Simulation summary

When BaZnTe2O7 (Ama2) ((001) in-plane biaxial strain of -2%) is calculated with HSE, the calculated energy gap is 3.82 eV.
When cubic Rb$_{2}$AgRhF$_{6}$ (Fm$\bar{3}$m, No. 225) is calculated with TASK, the calculated energy gap is 2.24 eV.
We ran vdW-DF2 on orthorhombic SiC (I2$_{1}$2$_{1}$2$_{1}$, No. 24) (at 15 gigapascals) and found that its calculated energy gap is 0.00 eV. In the lab, SiC (α (mainly 6H), P63mc) at ambient pressure shows a band gap of 2.86 eV (298 K).
When tetragonal Zr$_{4}$PdAu (P4/mmm, No. 123) is calculated with r²SCAN, the calculated energy gap is 0.00 eV.
We ran LDA on triclinic Pt$_{2}$IBr$_{3}$ (P1, No. 1) (-3% (001) biaxial strain) and found that its calculated energy gap is 1.08 eV.
We ran HSE on cubic Na$_{3}$SbS$_{4}$ (P$\bar{4}$3m, No. 215) and found that its calculated energy gap is 2.73 eV.
We ran GGA-PBEsol on rhombohedral VMo$_{2}$P$_{3}$ (R32, No. 155) and found that its calculated energy gap is 0.00 eV.
We ran r²SCAN on YZrNi4Al2 (P-6m2) and found that its calculated energy gap is 0.00 eV.
We ran HSE on rhombohedral ZnIn$_{2}$SnO$_{6}$ (R3, No. 146) and found that its calculated energy gap is 2.97 eV.
We ran rev-vdW-DF2 on rhombohedral In$_{2}$GaAl$_{2}$As$_{5}$ (R3m, No. 160) (at 1 gigapascals) and found that its calculated energy gap is 0.15 eV.
When orthorhombic BaSi$_{3}$In (Fmm2, No. 42) is calculated with HSE, the calculated energy gap is 0.00 eV.
We ran rSCAN on CuGaSn (F-43m) (on the lattice of NiGaSn) and found that its calculated energy gap is 0.00 eV.
We ran r²SCAN on trigonal Cd$_{6}$TeSe$_{5}$ (P31m, No. 157) and found that its calculated energy gap is 1.05 eV.
When monoclinic Sr$_{3}$Ca$_{5}$N$_{4}$F$_{4}$ (Cm, No. 8) is calculated with r²SCAN, the calculated energy gap is 2.05 eV.
When orthorhombic Bi$_{2}$GeO$_{5}$ (Cmc2$_{1}$, No. 36) is calculated with LC-ωPBE, the calculated energy gap is 8.66 eV. In experiments on Bi2GeO5 (orthorhombic, Cmc21), the optical gap is 3.35 eV (powder, nanostructure, from absorption edge near 370 nm, nanosheet microflowers, UV-vis diffuse reflectance).
When tetragonal In$_{2}$GaPAs$_{2}$ (I$\bar{4}$m2, No. 119) is calculated with LDA+SOC, the calculated energy gap is 0.00 eV.
When 1T-PdSe2 (P-3m1) (+2% uniaxial strain along [0001], other dimensions held) is calculated with OFR2, the calculated energy gap is 0.00 eV. As measured, unstrained PdSe2 (Pbca) has a band gap of 0.4 eV (powder, resistivity).
When SrPbSe2 (C2/m) (on the lattice of SrSnSe2) is calculated with r2SCAN-L, the calculated energy gap is 1.18 eV.
When stannite Cu$_{2}$CdGeTe$_{4}$ is calculated with r2SCAN-L (remark: doubtful: the gap is so narrow that the bands may be crossed or inverted), the calculated energy gap is 0.05 eV.
When Y3HfN4 (Cmmm) is calculated with r2SCAN-L, the calculated energy gap is 0.00 eV.
When orthorhombic BaCdAu$_{2}$Zn (F222, No. 22) is calculated with vdW-DF-C09, the calculated energy gap is 0.00 eV.
We ran optB86b-vdW on LiAg2SbS4 (I-4) and found that its calculated energy gap is 0.63 eV.
We ran evGW0@r2SCAN on rhombohedral In$_{2}$Al$_{3}$As$_{5}$ (R3m, No. 160) and found that its calculated energy gap is 1.72 eV.
We ran HSE on tetragonal TaAu$_{2}$Cu (P4mm, No. 99) and found that its calculated energy gap is 0.00 eV.